[rVV10] C10H6Cl6N2O2 [P-1]: formation energy = -0.30 eV/atom
[optB88-vdW] hexagonal SrHOBr [No. 186]: calculated band gap = 4.51 eV
[LDA] MgSi12, sheet (remark: doubtful: it includes the strain energy of another functional's geometry): formation energy = 0.68 eV/atom
[PET-OMat-S (machine-learned potential)] TiNbV2N4 [P4/mmm]: volume = 9.7 Å³/atom
[PET-MAD-S 1.6 (machine-learned potential)] tetragonal SrAuBi [No. 109]: formation energy = -0.79 eV/atom
[SevenNet-l3i5+D3(BJ) (machine-learned potential)] trigonal H8TiN2F6 [No. 164]: volume = 8.4 Å³/atom; vs expt.: volume = 8.39 Å³/atom (diffraction)
[optPBE-vdW] monoclinic MgNi2O3 [No. 15] (remark: not the ground state): net magnetic moment = 0.65 μB/atom
[rMS-RPBEl] tetragonal MnIr2Al3 [No. 123], biaxially strained by -3.6% in the (110) plane: calculated band gap = 0.00 eV
[PBEsol+DMFT] inverse Heusler Fe2CoSi [No. 216]: largest lasting moment of a d shell in the paramagnet = 2.410 μB, largest instantaneous moment of a d shell = 2.654 μB
[rSCAN] cubic LaN2 [No. 225]: density of states within about 0.2 eV of the Fermi level = 1.383 states/eV per atom, mean Fermi velocity = 3.033 10⁵ m/s
[PBEsol] orthorhombic ZrSiO4 [No. 47]: volume = 10.5 Å³/atom; vs expt.: ZrSiO4 (I41/amd): volume = 10.88 Å³/atom (diffraction)
[revTPSS] orthorhombic MnB4 [No. 71], shear strain of +4.5% between the [001] and [100] directions: calculated band gap = 0.00 eV